{"formula": "orthorhombic BiAgCs₂", "sg": "Cmcm, no. 63", "xc": "r²SCAN+rVV10", "density [g/cm³]": 5.69, "energy above competing phases [meV/atom]": -7, "cohesive energy [eV/atom]": 2.25}
{"formula": "orthorhombic CuLa₂CsSe₄", "sg": "Cmcm, no. 63", "xc": "r²SCAN+rVV10", "density [g/cm³]": 5.48, "energy above competing phases [meV/atom]": -13, "cohesive energy [eV/atom]": 4.86}
{"formula": "orthorhombic LuGdGe", "sg": "Pnma, no. 62", "xc": "r²SCAN", "largest atomic moment [μB]": 7.51, "magnetisation [T]": 1.38, "size of the spin polarisation at Fermi level [%]": 41, "lead of parallel spins over the best other order [meV per magnetic atom]": 70}
{"formula": "orthorhombic Bi₂MnMgBa", "sg": "Pnma, no. 62", "xc": "r²SCAN", "density [g/cm³]": 6.55, "energy above competing phases [meV/atom]": 39, "cohesive energy [eV/atom]": 2.94}
{"formula": "tetragonal calcium titanate", "xc": "HSE", "net magnetic moment [μB per atom]": 0.00}
{"formula": "scheelite-type lutetium phosphate", "xc": "r²SCAN", "net magnetic moment [μB per atom]": 0.00}
{"formula": "tetragonal Ba₃As₂O", "sg": "P4mm, no. 99", "xc": "r²SCAN+rVV10", "formation energy [eV per atom]": -1.71}
{"formula": "orthorhombic lanthanum metaborate", "sg": "Cccm, no. 66", "xc": "GGA-PBE", "theoretical band gap [eV]": 4.04}
{"formula": "monoclinic Pd₂CuF₆", "sg": "P2₁/c, no. 14", "xc": "r²SCAN", "largest altermagnetic splitting [eV]": 0.20, "mean altermagnetic splitting [eV]": 0.047, "lead of the best altermagnetic order over the best other [meV per magnetic atom]": 14.3}
{"formula": "cubic CdNi₄Y", "sg": "F-43m, no. 216", "case": "compare: elements", "xc": "RPBE", "volume in RPBE [Å³ per atom]": 15.00, "formation energy in RPBE [eV per atom]": -0.336, "largest moment on an atom in RPBE [μB]": 0.00}
{"formula": "CoPdAs", "sg": "P-62m", "xc": "r²SCAN", "density [g/cm³]": 9.94, "energy above competing phases [meV/atom]": 85, "cohesive energy [eV/atom]": 4.09, "states at Fermi level [per eV per atom]": 0.30}
{"formula": "LuHfHO3", "sg": "P21", "xc": "r²SCAN", "formation energy [eV per atom]": -3.11}
{"formula": "tetragonal NiCo₂MgC", "sg": "P4/mmm, no. 123", "case": "compare: mixture", "xc": "PBEsol against the same mixture", "energy in PBEsol above the mixture of its competing phases [meV per atom]": -59}
{"formula": "MgZrSe2", "sg": "P63/mmc", "xc": "r²SCAN", "net magnetic moment [μB per atom]": 0.00}
{"formula": "orthorhombic Ir₃ErSi₂", "sg": "Imma, no. 74", "xc": "GGA-PBE", "bulk modulus [GPa]": 202}
{"formula": "tetragonal AuMg₃", "sg": "P4₂/mnm, no. 136", "xc": "r²SCAN", "density [g/cm³]": 5.03, "energy above competing phases [meV/atom]": 87, "cohesive energy [eV/atom]": 2.49, "states at Fermi level [per eV per atom]": 0.31}
{"formula": "orthorhombic AlNaCs₂As₂", "sg": "Ibam, no. 72", "xc": "r²SCAN+rVV10", "net magnetic moment [μB per atom]": 0.00}
{"formula": "tetragonal barium trisulfide", "sg": "P-42₁m, no. 113", "xc": "GGA-PBE", "theoretical least direct gap [eV]": 1.45, "experimental value": "BaS3 (P-421m): optical gap = 2.6 eV (give or take 0.1, at room temperature, from a Tauc plot of transmittance, on a polycrystalline film)"}
{"formula": "orthorhombic GdNaSiSe₄", "sg": "Pnma, no. 62", "case": "U: 5, valence: 3", "xc": "r²SCAN+U, with Gd³⁺ and U = 5 eV", "position of the highest filled 4f level by r2SCAN+U [eV]": -7.7, "position of the lowest empty 4f level by r2SCAN+U [eV]": 4.3}
{"formula": "orthorhombic V₂NiBr₆", "sg": "Pnnm, no. 58", "xc": "r²SCAN+rVV10", "theoretical least direct gap [eV]": 0.41}
{"formula": "orthorhombic AuPt₃Ni₂Mn₂", "sg": "Pmmm, no. 47", "xc": "GGA-PBE", "density [g/cm³]": 14.68, "energy above competing phases [meV/atom]": 37, "cohesive energy [eV/atom]": 4.85, "states at Fermi level [per eV per atom]": 0.83}
{"formula": "monoclinic MnMgSi₂O₆", "sg": "C2/c, no. 15", "xc": "r²SCAN+U", "theoretical band gap [eV]": 3.53}
{"formula": "orthorhombic Mn₃Rb₂Se₄", "sg": "Ibam, no. 72", "xc": "r²SCAN+rVV10", "largest atomic moment [μB]": 4.20, "magnetisation [T]": 0.00, "lead of parallel spins over the best other order [meV per magnetic atom]": -266}
{"formula": "monoclinic silver bismuth selenide", "sg": "P2₁/m, no. 11", "xc": "HSE", "theoretical band gap [eV]": 0.96, "experimental value": "AgBiSe2 (P-3m1): band gap = 0.6 eV (at an unstated temperature)"}